{"compound": "tetragonal Cl2Cs2I2Sn", "space_group": "I4/mmm", "system": "-0.8% equibiaxial strain in (100)", "method": "HISS+SOC", "remark": "without LO-TO splitting", "highest zone-center phonon frequency [cm⁻¹]": 113}
{"compound": "tetragonal NbO10P2Sb", "space_group": "P4mm", "system": "+1.6% (001) biaxial strain, out-of-plane dimension fixed", "method": "DFT-r2SCAN", "remark": "without LO-TO splitting", "highest zone-center phonon frequency [cm⁻¹]": 1128}
{"compound": "rhombohedral AlAs3Ga4N2", "space_group": "R3m", "system": "+1% (0001) biaxial strain, out-of-plane dimension fixed", "method": "PET-OMat-S (machine-learned potential)", "remark": "without LO-TO splitting", "highest zone-center phonon frequency [cm⁻¹]": 656}
{"compound": "CsCl-type RhIn", "space_group": "Pm-3m", "method": "DFT-PBEsol", "remark": "without LO-TO splitting", "highest zone-center phonon frequency [cm⁻¹]": 179}
{"compound": "rhombohedral MgSe2Zn", "space_group": "R3m", "method": "MACE-MPA-0 (machine-learned potential)", "remark": "without LO-TO splitting", "highest zone-center phonon frequency [cm⁻¹]": 277}
{"compound": "triclinic Se3SiTl2", "space_group": "P-1", "system": "-0.8% equibiaxial strain in (001)", "method": "DFT-PBEsol", "remark": "without LO-TO splitting", "highest zone-center phonon frequency [cm⁻¹]": 445}
{"compound": "Ge2Sn4Se5Te", "space_group": "P3m1", "system": "-1.5% biaxial strain in the (11-20) plane, other dimensions held", "method": "DFT-PBEsol", "remark": "without LO-TO splitting", "highest zone-center phonon frequency [cm⁻¹]": 173}
{"compound": "trigonal Be2PbS3", "space_group": "P-3m1", "method": "DFT-PBEsol", "remark": "without LO-TO splitting", "highest zone-center phonon frequency [cm⁻¹]": 463}
{"compound": "orthorhombic HfSiZr", "space_group": "Ima2", "method": "PET-OMat-S (machine-learned potential)", "remark": "without LO-TO splitting", "highest zone-center phonon frequency [cm⁻¹]": 334}
{"compound": "cubic AgCd2Sc", "space_group": "Fm-3m", "method": "HSEsol", "remark": "without LO-TO splitting", "highest zone-center phonon frequency [cm⁻¹]": 219}
{"compound": "tetragonal CuFrLiPo2", "space_group": "I-4m2", "method": "PET-MAD-S 1.6 (machine-learned potential)", "remark": "doubtful: it relaxed to a cell whose proportions differ from the given one's by over 8%; without LO-TO splitting", "highest zone-center phonon frequency [cm⁻¹]": 339}
{"compound": "zircon lutetium orthovanadate", "system": "+2% strain along [110], no Poisson relaxation", "method": "DFT-PBEsol", "remark": "without LO-TO splitting", "highest zone-center phonon frequency [cm⁻¹]": 890, "expt.": "unstrained LuVO4 (I41/amd): highest zone-centre phonon 901 cm⁻¹ (Raman)"}
{"compound": "cubic aluminum niobate", "space_group": "F-43m", "method": "DFT-PBEsol", "remark": "without LO-TO splitting", "highest zone-center phonon frequency [cm⁻¹]": 1031}
{"compound": "Cu2HgSnSTe3", "space_group": "Cm", "system": "at 1.5 GPa", "method": "DFT-r2SCAN", "remark": "without LO-TO splitting", "highest zone-center phonon frequency [cm⁻¹]": 301}
{"compound": "rhombohedral O6Rb2SnTe", "space_group": "R3", "method": "SevenNet-l3i5 (machine-learned potential)", "remark": "without LO-TO splitting", "highest zone-center phonon frequency [cm⁻¹]": 631}
{"compound": "hexagonal Au3Pt2Sr", "space_group": "P6/mmm", "method": "SevenNet-l3i5 (machine-learned potential)", "remark": "without LO-TO splitting", "highest zone-center phonon frequency [cm⁻¹]": 167}
{"compound": "orthorhombic Al2Ir3Mn3Ta3Tl", "space_group": "Imm2", "system": "-0.75% equibiaxial strain in (001)", "method": "DFT-r2SCAN", "remark": "without LO-TO splitting", "highest zone-center phonon frequency [cm⁻¹]": 332}
{"compound": "monoclinic Ba6S5", "space_group": "C2/m", "method": "DFT-PBEsol", "remark": "without LO-TO splitting", "highest zone-center phonon frequency [cm⁻¹]": 210}
{"compound": "LaCo2SiGe", "space_group": "I4mm", "method": "DFT-HSE06", "remark": "without LO-TO splitting", "highest zone-center phonon frequency [cm⁻¹]": 380}
{"compound": "trigonal Cl6PbTl2", "space_group": "P-3m1", "method": "DFT-PBEsol", "remark": "without LO-TO splitting", "highest zone-center phonon frequency [cm⁻¹]": 264}
{"compound": "chalcopyrite silver thiogallate", "space_group": "I-42d", "method": "N12", "remark": "without LO-TO splitting", "highest zone-center phonon frequency [cm⁻¹]": 357, "expt.": "highest zone-centre phonon 368.3 cm⁻¹ (E(TO) mode)"}
{"compound": "TaRu2Sb", "space_group": "P4/mmm", "method": "DFT-PBEsol", "remark": "without LO-TO splitting", "highest zone-center phonon frequency [cm⁻¹]": 211}
{"compound": "orthorhombic Au5Ti", "space_group": "Cmmm", "method": "DFT-PBEsol", "remark": "without LO-TO splitting", "highest zone-center phonon frequency [cm⁻¹]": 205}
{"compound": "tetragonal Bi2Ga4SeSn", "space_group": "I-42m", "method": "DFT-PBEsol", "remark": "without LO-TO splitting", "highest zone-center phonon frequency [cm⁻¹]": 209}
{"compound": "monoclinic CGe3HfSi2Sn", "space_group": "Cm", "method": "DFT-PBEsol", "remark": "without LO-TO splitting", "highest zone-center phonon frequency [cm⁻¹]": 706}
{"compound": "monoclinic Al3P3S3Tl2", "space_group": "Pm", "method": "DFT-HSE06", "remark": "without LO-TO splitting", "highest zone-center phonon frequency [cm⁻¹]": 511}
{"compound": "tetragonal AgCsMgTe2", "space_group": "I-4m2", "method": "DFT-r2SCAN", "remark": "without LO-TO splitting", "highest zone-center phonon frequency [cm⁻¹]": 249}
{"compound": "cubic strontium ferrate(IV)", "system": "+4.5% strain along [001], no Poisson relaxation", "method": "DFT-HSE06", "remark": "without LO-TO splitting", "highest zone-center phonon frequency [cm⁻¹]": 509, "expt.": "unstrained SrFeO3 (cubic perovskite, Pm-3m): highest zone-centre phonon 559 cm⁻¹ (300 K, far-infrared ellipsometry)"}
{"compound": "orthorhombic B4VW", "space_group": "Immm", "method": "DFT-r2SCAN", "remark": "without LO-TO splitting", "highest zone-center phonon frequency [cm⁻¹]": 884}
{"compound": "ScGe2NbO8", "space_group": "I-4m2", "method": "PET-OMat-S (machine-learned potential)", "remark": "without LO-TO splitting", "highest zone-center phonon frequency [cm⁻¹]": 865}
{"compound": "NbO", "space_group": "Pm-3m", "system": "+1% uniaxial strain along [111], other dimensions held", "method": "DFT-r2SCAN", "remark": "without LO-TO splitting", "highest zone-center phonon frequency [cm⁻¹]": 481}
{"compound": "A-type Y2O3", "space_group": "P-3m1", "system": "+0.75% uniaxial strain along [1-100]", "method": "DFT-r2SCAN", "remark": "without LO-TO splitting", "highest zone-center phonon frequency [cm⁻¹]": 505, "expt.": "unstrained Y2O3 (Ia-3): highest zone-centre phonon 592 cm⁻¹ (powder, Raman)"}